Calculated properties

formula  space group  case  theory  remark  mean atomic volume [A^3/atom]  experiment
BaLaKS3  Cmcm, orthorhombic  -  MACE-MPA-0 (machine-learned potential)  doubtful: the cell's symmetry or starting geometry may have kept it from a lower structure  53  -
C9H6CrO3  P21/m  at 3 GPa  rVV10  -  9  C9H6CrO3 (P21/m) at ambient pressure: volume = 11.10 Å³/atom (100 K, diffraction)
W2TiSe6  P-6m2, hexagonal  -  rVV10  -  22  -
Zr5Bi  Cmmm, orthorhombic  -  PET-MAD-S 1.6 (machine-learned potential)  -  23  -
YHfFe2CGe2  Cm, monoclinic  2.5 GPa  PET-OMat-S (machine-learned potential)  -  15  -
TiMo4In  F-43m, cubic  -  r2SCAN+rVV10  -  17  -
InSbS2  C2/m, monoclinic  -  DFT-r2SCAN  -  27  -
CaAgGa6  P4/mmm, tetragonal  5 GPa  BEEF-vdW  -  20  -
BaSr2ZnTe4  P2/m, monoclinic  -  MACE-MPA-0 (machine-learned potential)  -  37  -
lanthanum titanium trioxide  P63/mmc, hexagonal  -  SevenNet-0 (machine-learned potential)  -  15  LaTiO3 (Pm-3m): volume = 12.05 Å³/atom (diffraction)
NbWB2  Amm2, orthorhombic  -  PET-OMAD-S (machine-learned potential)  -  11  -
C4H20B4Br2N2O6  P-1, triclinic  3 GPa  r2SCAN+D3(BJ)  -  8  -
Na2SiSe3  P21/c, monoclinic  -  DFT-HSE06  -  27  -
Na2PbI4  Imma, orthorhombic  Imma-type order, 62% pairs of dissimilar atoms  DFT-PBEsol  -  37  -
β-tin  -  uniaxial [001] strain of +2.4%  GFN1-xTB (tight binding)  -  23  unstrained Sn (I41/amd): volume = 27.06 Å³/atom (298 K, diffraction)
Pd4Cu3Sn2  C2/m, monoclinic  -  DFT-HSE06  -  15  -
AlGaSnBi2  I-4m2, tetragonal  -  AM05  -  26  -
CoPd4In3  P2/m, monoclinic  +1.6% (001) biaxial strain  DFT-r2SCAN  -  17  -
Sn4GeSSe9  Cm, monoclinic  -  rev-vdW-DF2  -  25  -
Ti6NbAl5  Cmmm, orthorhombic  -  optPBE-vdW  -  17  -
yttrium tantalate  Cmc21, orthorhombic  uniaxial [001] strain of -3%  PET-MAD-S 1.6+D3(BJ) (machine-learned potential)  -  13  unstrained YTaO4 (P2/c): volume = 12.21 Å³/atom (diffraction)
SrV3O8  P21/m, monoclinic  -  DFT-PBEsol  -  13  -
Mg2Pb2SnSe5  I4/mmm  at 2 GPa  DFT-PBEsol  -  24  -
MgCdS2  Pmn21  -  DFT-PBEsol  -  24  -